{"compound": "BeBaGeO₄", "space_group": "Cm, No. 8", "method": "DFT-HSE06", "calculated band gap [eV]": 5.8}
{"compound": "beta-Si3N4", "space_group": "P63/m", "system": "+2% uniaxial strain along [0001], other dimensions held", "method": "SG4", "energy relative to the unstrained cell [meV/atom]": 6.653, "uniaxial stress, positive in tension [GPa]": 10.19}
{"compound": "Cd₄K₂Cs₂AsP₃", "space_group": "Cm, No. 8", "method": "PET-MAD-S 1.6 (machine-learned potential)", "energy of formation [eV per atom]": -0.5}
{"compound": "α-MgH₂", "method": "LMBJ", "calculated band gap [eV]": 5.7}
{"compound": "CdNaP", "space_group": "P6₃/mmc, No. 194", "method": "DFT (LDA)", "lowest optical phonon at the zone centre (negative if imaginary) [cm⁻¹]": -68.08}
{"compound": "SrB₂SiS₆", "space_group": "P1, No. 1", "method": "MACE-MPA-0 (machine-learned potential)", "volume [Å³ per atom]": 19}
{"compound": "Al₂ScCNO", "space_group": "R3̄m, No. 166", "system": "+3% [112̄0] uniaxial strain, lateral dimensions fixed", "method": "DFT-r2SCAN", "energy relative to the unstrained cell [meV/atom]": 11.64, "uniaxial stress, positive in tension [GPa]": 10.88}
{"compound": "Y₂CN₂O₂", "space_group": "P3̄m1, No. 164", "method": "HSE06+BSE", "binding energy of the lowest direct exciton [eV]": 0.699, "refractive index at 589 nm with excitons": 2.052}
{"compound": "SnAgSb", "space_group": "Ima2, No. 46", "method": "DFT-r2SCAN", "volume [Å³ per atom]": 24}
{"compound": "ZnSnSeTe", "space_group": "P6₃mc, No. 186", "method": "rVV10", "mean electron mass [electron masses]": 0.10}
{"compound": "PbSn₅C₄Ge₂", "space_group": "P1, No. 1", "method": "DFT (LDA)", "volume [Å³ per atom]": 19}
{"compound": "ScLaNi4", "space_group": "F-43m", "method": "DFT-PBEsol", "volume [Å³ per atom]": 15}
{"compound": "GaZr₅", "space_group": "Cmmm, No. 65", "method": "DFT-PBEsol", "lowest optical phonon at the zone centre (negative if imaginary) [cm⁻¹]": 88.66}
{"compound": "RbYTe2", "space_group": "R3m", "method": "PET-OMat-S (machine-learned potential)", "elastic constant C44 [GPa]": 13.91, "Poisson's ratio (Hill average)": 0.261, "longitudinal speed of sound in a polycrystal [km/s]": 3.154, "transverse speed of sound in a polycrystal [km/s]": 1.794, "elastic Debye temperature [K]": 176.4}
{"compound": "ZnMgO₂", "space_group": "I4₁/amd, No. 141", "system": "uniaxial [001] strain of -0.8%", "method": "PET-MAD-S 1.6 (machine-learned potential)", "mean lattice thermal conductivity at 300 K [W/(m K)]": 15.01, "lattice thermal conductivity across the c axis at 300 K [W/(m K)]": 15.03, "lattice thermal conductivity along the c axis at 300 K [W/(m K)]": 14.97, "mean lattice thermal conductivity at 300 K with a single isotope of each element [W/(m K)]": 15.20}
{"compound": "SnAlMo₄C₂", "space_group": "P6̄m2, No. 187", "method": "r2SCAN+SOC", "density of states within about 0.2 eV of the Fermi level [states/eV per atom]": 0.664}
{"compound": "TlYSe₂", "space_group": "P6₃/mmc, No. 194", "method": "DFT-r2SCAN", "hole mass (harmonic mean over directions) [m_e]": 0.295}
{"compound": "PbZr₂GeS₆Se₂", "space_group": "Cm, No. 8", "system": "at 6 GPa", "method": "r2SCAN+D3(BJ)", "lattice constant a [Å]": 12.92, "lattice constant b [Å]": 3.619, "lattice constant c [Å]": 10.52, "density [g/cm³]": 5.487, "mean distance to the nearest neighbour [Å]": 2.364, "shortest distance from Ge to its first shell of neighbours [Å]": 2.334}
{"compound": "Al₅GaN₅P", "space_group": "P3m1, No. 156", "system": "biaxial ε∥ = +2%, (0001) plane", "method": "DFT-PBEsol", "remark": "doubtful", "energy relative to the unstrained cell [meV/atom]": 8.967}
{"compound": "VMoC", "space_group": "P2₁/m, No. 11", "method": "GAM", "volume [Å³ per atom]": 12}
{"compound": "Mg₄CsAs₃", "space_group": "P4/mmm, No. 123", "method": "PBEsol+D3(BJ)", "lowest optical phonon at the zone centre (negative if imaginary) [cm⁻¹]": 51.09}
{"compound": "BeCdHgZnS4", "space_group": "Pm", "method": "DFT-PBEsol", "transverse speed of sound in a polycrystal [km/s]": 2.274, "elastic Debye temperature [K]": 277.9}
{"compound": "C15 Rh₂Ca", "method": "DFT (LDA)", "calculated band gap [eV]": 0.0, "lab value": "band gap = 0 eV (a metal, no gap)"}
{"compound": "In₂GaLaO₆", "space_group": "R3̄, No. 148", "method": "DFT-r2SCAN", "remark": "without LO-TO splitting", "top optical phonon [cm⁻¹]": 594}
{"compound": "gamma-Rh₂SrAs₂", "system": "+3.6% [001] uniaxial strain, lateral dimensions fixed", "method": "MS2", "density of states within about 0.2 eV of the Fermi level [states/eV per atom]": 0.450, "energy relative to the unstrained cell [meV/atom]": 6.881, "uniaxial stress, positive in tension [GPa]": 3.049}
{"compound": "AlPOTe₂Se", "space_group": "P1, No. 1", "method": "DFT-r2SCAN", "mean electron mass [electron masses]": 0.80}
{"compound": "GaPdRhCa₂", "space_group": "Imm2, No. 44", "method": "DFT-HSE06", "energy of formation [eV per atom]": -0.8}
{"compound": "AgP₂", "space_group": "P2₁/c, No. 14", "method": "evGW0@r2SCAN", "calculated smallest direct gap [eV]": 1.202}
{"compound": "MgCd3SeTe3", "space_group": "Pmm2", "system": "+1% uniaxial strain along [010]", "method": "DFT-PBEsol", "energy relative to the unstrained cell [meV/atom]": 0.396, "uniaxial stress, positive in tension [GPa]": 0.395}
{"compound": "Ca2VO3", "space_group": "Immm", "system": "+1.6% uniaxial strain along [010], other dimensions held", "method": "DFT-PBEsol", "calculated band gap [eV]": 1.0}
{"compound": "GaCuPdIr", "space_group": "F4̄3m, No. 216", "system": "biaxial ε∥ = -1%, (001) plane", "method": "DFT-HSE06", "density of states within about 0.2 eV of the Fermi level [states/eV per atom]": 0.245, "mean Fermi velocity [10⁵ m/s]": 7.757, "energy relative to the unstrained cell [meV/atom]": 1.741, "mean in-plane stress, positive in tension [GPa]": -2.104}
{"compound": "Mo₃S₃Se₂Te", "space_group": "Cm, No. 8", "system": "biaxial ε∥ = -0.75%, (001) plane", "method": "rVV10", "volume [Å³ per atom]": 21}